First-principles data

Fe₂Rh₈Zn₂SnPb₃ (space group I4/mmm) ([001] axis strained uniaxially by +0.8%) was studied in HSE, where its computed band gap equals 0.00 eV.
C₆H₅FN₂ (space group P1̄) (at p = 4 GPa) was studied in HSE06+D3, where its computed band gap equals 4.39 eV.
Zr5N4 (space group R-3m) was studied in HLE17, where its computed band gap equals 0.00 eV.
Cd3Hg2Se5 (space group Imm2) was studied in HSE, where its computed band gap equals 0.79 eV.
ordered Cd₀.₂₅Hg₀.₇₅Se (space group R3m) was studied in vdW-DF2, where its computed band gap equals 0.00 eV.
Within DD-RSH-CAM, C9H8ClNO3 (space group P-1) (at 3 GPa) is found to have a computed band gap of 5.69 eV.
Within GLLB-SC, cubic K2SnCl6 (space group Fm-3m) is found to have a computed band gap of 4.66 eV.
LuCuO3 (space group Pbcm) was studied in r²SCAN, where its computed band gap equals 0.97 eV.
Within TASK, In₂Al₄As₅Sb (space group P3m1) (under biaxial strain of +1% in the (0001) plane) is found to have a computed band gap of 1.68 eV.
Within HSE06+D3(BJ), TiPt2SSe5 (space group P3m1) (+2% biaxial strain in the (0001) plane) is found to have a computed band gap of 0.00 eV.
MnCoP (space group P6̄2m) was studied in optB88-vdW, where its computed band gap equals 0.00 eV.
Within BEEF-vdW, MnIr₂ (space group C2/m) (remark: not the ground state; doubtful) is found to have a computed band gap of 0.00 eV.
Within HISS+SOC, Ir5Ni3 (space group I-4m2) (-2.4% biaxial strain in the (001) plane) is found to have a computed band gap of 0.00 eV.
Pt3GeS4 (space group Pmm2) (on the lattice of Ni3GeS4) was studied in HISS, where its computed band gap equals 0.00 eV.
Pt6GaSn (space group Fm-3m) (at 12 GPa) was studied in HSE, where its computed band gap equals 0.00 eV.
Within HSE, Sr₄Te₃ (space group R3̄m) (-2.4% [11̄00] uniaxial strain, lateral dimensions fixed) is found to have a computed band gap of 0.00 eV.
Within LAK, MgIr₂O₆ (space group Cmmm) is found to have a computed band gap of 0.00 eV.
Fe3Ni5 (space group Cmmm) was studied in GGA-PBEsol, where its computed band gap equals 0.00 eV.
CuFeBr2I2 (space group P1) (-1% biaxial strain in the (001) plane) was studied in GGA-PBEsol, where its computed band gap equals 0.43 eV.
Sr2SnO4 (space group P21/c) (+1.6% uniaxial strain along [010], other dimensions held) was studied in mBEEF, where its computed band gap equals 3.01 eV. In the lab, unstrained Sr2SnO4 (Cmce) shows an optical gap of 4.6 eV (roughly, at an unstated temperature, by optical absorption).
Within WC, ZnSb₂ (space group P3̄m1) is found to have a computed band gap of 0.00 eV.
Within GW (G0W0 from r²SCAN), Ag₄SiGeS₆ (space group P1) is found to have a computed band gap of 2.00 eV.
Within HSE06+D3(BJ), C₂₆H₂₈N₄O₂ (space group P2₁/c) (at p = 0.5 GPa) (remark: doubtful: the cell isn't fully relaxed) is found to have a computed band gap of 2.70 eV.
Within TPSS, Pt2PdSe6 (space group P-31m) (P-31m order with 67% unlike pairs) is found to have a computed band gap of 0.00 eV.
TaNi₂Al₅ (space group I4/mmm) (at p = 6 GPa) was studied in HSE, where its computed band gap equals 0.00 eV.
Within HSE12, AuBiOSe (space group P4/nmm) is found to have a computed band gap of 0.86 eV.
AlI₂Br (space group C2/m) was studied in MS-PBEl, where its computed band gap equals 3.84 eV.
Within HSE, MgSnHfO4 (space group Imma) is found to have a computed band gap of 2.39 eV.
HP1-SiS₂ (strained +1.2% in shear between [010] and [100]) was studied in r²SCAN+rVV10, where its computed band gap equals 3.57 eV.
Within GGA-PBEsol, Zr₄PtCu (space group I422) (under biaxial strain of -1% in the (100) plane) is found to have a computed band gap of 0.00 eV.
Within r²SCAN, Ni₃Ag₇ (space group C2/m) is found to have a computed band gap of 0.00 eV.
Within r²SCAN+D3(BJ), ZrTeFI (space group R3m) (40% unlike-species pairs, R3m ordering) is found to have a computed band gap of 0.97 eV.